DFT results

compound & symmetry & system & method & remark & result \\
\hline
CsFeO$_{2}$ & P4$_{1}$2$_{1}$2, no. 92 & transition: Néel & r²SCAN+U fit to orders, Monte Carlo & - & T_N (fit to magnetic configurations) 850 K \\
LiMgNi$_{2}$B$_{2}$ & P6$_{2}$22, no. 180 & non-spin-polarized & DFT (r2SCAN) & - & volume per atom 10.1 Å3/atom \\
TaIrB2 & Pnma & - & DFT (PBE) & - & shear modulus G 149.8 GPa; Young modulus 384 GPa \\
La$_{2}$AlSi$_{2}$ & Immm, no. 71 & - & DFT (r2SCAN) & - & net magnetic moment μ 0.00 Bohr magnetons per atom \\
MnCo$_{2}$H$_{3}$ & Cmmm, no. 65 & - & DFT (r2SCAN) & - & net magnetic moment μ 1.01 Bohr magnetons per atom \\
yttrium metaborate & Ibam, no. 72 & - & DFT (r2SCAN) & - & ΔE$_{f}$ -2.97 eV/atom \\
Er3Cu3Sb4 & I-43d & - & hybrid DFT (HSE06) & 4f levels left out & calculated smallest direct gap 0.71 eV \\
BaCdS2 & Pnma & - & a Pourbaix diagram (r²SCAN+rVV10, with tabulated energies of ions and oxides) & - & worst-case fractional loss of atoms except O and H by dissolution or volatilisation at pH 7 for potentials from −0.7 to 0.7 V 100 %; Pilling–Bedworth ratio for the O-containing solids formed at the material's least stable point from −0.7 to 0.7 V at pH 7 0.0; maximum Pourbaix decomposition energy at pH 7 from −0.7 to 0.7 V 2.13 eV/atom \\